Compound & Space group & Case & measured & Method & Remark & Result \\
\hline
YSc$_{2}$InN$_{4}$ & I$\bar{4}$m2 & (100) surface plane, 11.6 Å film & - & PBE & doubtful: it includes the strain energy of another functional's geometry & surface energy 0.87 J/m^2 \\
InN & F-43m & (110) surface, 5.4 Å film & - & PBE+rVV10L & - & valence band maximum below the vacuum level 5.13 eV \\
WSi$_{2}$ & - & slab cut parallel to the (0001) plane, about 9 Å thick, with Sn for the outermost Si & - & RPBE & - & electron work function 3.49 eV \\
Na$_{2}$Cd$_{3}$Se$_{2}$S$_{2}$ & Cmm2 & - & - & PET-OMAD-S (machine-learned potential) & - & mean atomic volume 26.0 Å³/atom \\
In5NP2As2 & R3m & - & - & r2SCAN & - & computed occupied-unoccupied gap 0.000 eV \\
ordered AlP$_{0.25}$As$_{0.75}$ & I$\bar{4}$2m & - & - & PBEsol & - & elastic-constant Debye temperature T$_{D}$ 409.1 K \\
brucite (MgH$_{2}$O$_{2}$) & - & nanosheet, 1 layer & - & PBE+D3(BJ) & - & E$_{vac}$ − E$_{CBM}$ 1.26 eV \\
Ga$_{6}$AsP$_{2}$Sb$_{3}$ & P31m & - & - & PBE & - & mean atomic volume 25.8 Å³/atom \\
tetragonal SrTiO3 & I4/mcm & (100) surface, 11.0 Å film & - & PBEsol & - & surface energy 1.07 J/m^2 \\
L10 NiCu & - & (101) surface plane, 6.0 Å film & - & LDA & doubtful & density of electronic states g(E) within roughly 0.2 eV on either side of the Fermi level 1.274 states/eV per atom \\
YNbO$_{4}$ & P2$_{1}$ & - & - & r2SCAN+D3(BJ)-ATM & - & formation energy from the elements -3.39 eV per atom \\
Si$_{2}$GeN$_{4}$ & P2$_{1}$/m & neutral N vacancy defect (Vac$_{N}$) (site 2 of 4), 28-atom cell, from the pure elements & - & MACE-MPA-0+D3(BJ) (machine-learned potential) & - & E$_{form}$ 4.06 eV \\
ordered Ge$_{0.5}$Si$_{0.5}$O$_{2}$ & C222$_{1}$ & - & - & MACE-MPA-0 (machine-learned potential) & - & bulk modulus B$_{0}$ 17 GPa \\
ilmenite-type ZnSnO3 & R-3 & - & - & PBEsol & - & ⟨ε$_{∞}$⟩ 4.819; polarization-averaged long-wavelength refractive index 2.195 \\
Bi$_{2}$O$_{2}$Se & I4/mmm & (101) surface plane, 11.1 Å film & - & GLLB-SC & - & computed band gap 2.92 eV \\
K5Ca2Bi3 & I4/mmm & (100) surface, 5.7 Å film & - & PBE & - & surface energy 0.23 J/m^2 \\
SiO2 & P1 & neutral H interstitial, 24-atom cell & - & PBEsol & doubtful & highest spin moment of any atom 0.371 Bohr magnetons \\
RbF & Fm-3m & (001) surface, 10.9 Å film & - & SevenNet-0 (machine-learned potential) & - & surface energy 0.15 J/m^2 \\
Ga$_{2}$NAs & P$\bar{4}$m2 & neutral N vacancy defect (Vac$_{N}$), 32-atom cell & - & PBE & - & average outward relaxation of the first-neighbor shell around the defect 0.300 angstrom; max. displacement of host atoms 0.682 angstrom \\
GeBiSbTe4 & C2/m & sheet, 2 layers & bulk GeBiSbTe4 (trigonal, R-3m): band gap 0.2 eV & optB86b-vdW & - & computed band gap 0.52 eV \\
HfPtSi & Pnma & Au atom occupying a Pt lattice site (Au$_{Pt}$), 12.5% Au & - & PBEsol & - & lattice parameter a 6.534 angstrom; b 3.879 angstrom; c 7.516 angstrom; average bond length at the dopant site (4 nearest neighbors) 2.537 angstrom; ΔV/V (per-atom volumes) 0.603 % \\
NaSbTe$_{2}$ & R$\bar{3}$m & (11$\bar{2}$0) surface plane, 6.5 Å film & - & LDA & - & valence band maximum below the vacuum level 4.60 eV \\
InGaAl2O6 & Cm & Zn substituting for Al (site 2 of 2), 1 in 6 & - & PBEsol & - & highest spin moment of any atom 0.152 Bohr magnetons \\
Ag & Fm-3m & (110) surface, 4.2 Å film & work function 4.1 eV ((110) face, recommended value from a review of measurements) & revPBE & - & electron work function 4.11 eV \\